Calculated properties

SevenNet-0 (machine-learned potential) run on Ga4Al2As3Bi3 in P3m1, no. 156, shear strain of +3.6% between the [11-20] and [0001] directions finished: ΔE vs. the undeformed cell = 1.699 meV/atom, shear stress = 0.531 GPa
r2SCAN run on HfZrO4 in P-4m2, no. 115, (001) plane strained biaxially by +2.4% finished: electron effective mass m* = 0.84 m_0
LDA run on ZrTiS6 in P-1, no. 2 finished: hole effective mass mh* harmonically averaged over directions = 0.733 m_0
HSE06 run on RbAlS2 in Immm, no. 71 finished: unit-cell edge length a = 5.715 Å, b = 7.057 Å, c lattice constant = 11.81 Å, theoretical density = 2.462 g/cm3, mean nearest-neighbour (NN) spacing = 2.550 Å, minimum Al–neighbor distance d_min = 2.237 Å
r2SCAN run on HfPdCu in I4mm, no. 107, (110) biaxial strain, ε∥ = -1.5%, ε⊥ = 0 finished: mean nearest-neighbour (NN) spacing = 2.720 Å, minimum distance from Hf to its nearest neighbors = 2.725 Å, maximum first-shell bond length around hafnium = 2.761 Å
r2SCAN+rVV10 run on ScTiCu in P-62m, no. 189 finished: V/N = 17.6 Å^3/atom
r2SCAN+rVV10 run on NiSn4 in P3121, no. 152 finished: density of states within about 0.4 eV of the Fermi energy = 0.417 states/eV per atom
rev-vdW-DF2 run on S in P3221 (remark: doubtful: it relaxed to a cell whose proportions differ from the given one's by over 8%) finished: electron effective mass m* = 0.59 m_0
WC run on Mn2N in Pnnm, no. 58 finished: magnetic moment per atom = 1.43 μ_B/atom
HSE06 run on B20 CrGe in P213, no. 198, [111] axis strained uniaxially by +0.75% finished: magnetic moment per atom = 1.79 μ_B/atom
PBEsol run on CaNb2S6 in C2/m, no. 12 finished: lowest zone-centre optic mode frequency (negative when imaginary) = 54.73 cm⁻¹
r2SCAN run on TiAl4 in I4/m, no. 87 finished: c33 = 168.6 GPa, c44 = 69.38 GPa, Voigt-Reuss-Hill Poisson ratio ν_VRH = 0.303
HSE06 run on MnFe8Pd2Ni in Pmm2, -1.2% uniaxial strain along [001] finished: density of states within about 0.4 eV of the Fermi energy = 0.335 states/eV per atom, spin polarisation near the Fermi level = -48.40 %, largest single-site spin moment (m_max) = 3.651 μB
MS1 run on ZrRhAgSn in F-43m, no. 216 finished: formation energy from the elements = -0.53 eV/atom
r2SCAN run on 2H-YCuO2 in P63/mmc finished: V/N = 15.3 Å^3/atom
optB86b-vdW run on BaCaTa2O6 in P4/mmm, no. 123 finished: density of states within about 0.2 eV of the Fermi energy = 0.244 states/eV per atom
PBEsol run on MgZnSi2P4O16 in C2/m, no. 12 finished: calculated band gap Eg = 4.17 eV
HSE06 run on EuMgSb in I4/mmm finished: calculated band gap Eg = 0.00 eV
LDA run on TiVIr6 in P-6m2, no. 187, external pressure of 10 GPa finished: density of states within about 0.2 eV of the Fermi energy = 0.604 states/eV per atom
r2SCAN run on LiTiIrSi in F-43m, no. 216 finished: V/N = 13.2 Å^3/atom
MN12-SX run on Nb2MoReSe8 in P3m1, no. 156, (0001) plane strained biaxially by -2% finished: density of states within about 0.4 eV of the Fermi energy = 0.405 states/eV per atom
PET-OMAD-S (machine-learned potential) run on Ca2ZnNSb in P21/m, no. 11, (100) plane strained biaxially by +1% finished: V/N = 21.5 Å^3/atom
LDA run on Pb3Cd2S5 in I4/mmm, +0.75% biaxial strain in the (100) plane finished: electron effective mass m* = 0.23 m_0
BLYP run on Pb3SSeTe in Imm2, no. 44 finished: calculated smallest direct gap = 0.708 eV
r2SCAN run on Sb2O5 in Cmmm, no. 65 finished: V/N = 13.6 Å^3/atom [experiment: Sb2O5 (C2/c): volume = 11.37 Å³/atom (diffraction)]
PBEsol run on TaRhAuZn in I-4m2, no. 119 finished: unit-cell edge length a = 3.943 Å, c lattice constant = 7.783 Å, theoretical density = 14.99 g/cm3, mean nearest-neighbour (NN) spacing = 2.770 Å
PBEsol run on Sb4Te3 in R-3m, no. 166, -4.5% uniaxial deformation along [11-20], cell otherwise fixed finished: ΔE vs. the undeformed cell = 17.91 meV/atom, longitudinal stress in uniaxial tension (+) or compression (−) = -4.142 GPa
PBEsol run on Hf2ZrTiO8 in P-42m, no. 111 finished: formation energy from the elements = -3.50 eV/atom
LDA run on CS2 in Pbcn, no. 60 finished: hole effective mass mh* harmonically averaged over directions = 0.839 m_0
r2SCAN run on Ni3Pd2Al in C2/m, no. 12, in the Ni3Cu2Al lattice finished: mean nearest-neighbour (NN) spacing = 2.404 Å, average distance from the Pd site to its 14 nearest neighbors = 2.598 Å
LDA run on Mg4CuGa in I422, no. 97, external pressure of 8 GPa finished: reflectivity at 589 nm = 79.71 %, refractive index at a wavelength of 589 nm = 1.753, k (589 nm) = 5.195, refractive index at a wavelength of 193 nm = 0.388, k (193 nm) = 1.738
SCAN+rVV10 run on Ga3B4N4P3 in R3m, no. 160, external pressure of 3 GPa finished: density of states within about 0.4 eV of the Fermi energy = 0.090 states/eV per atom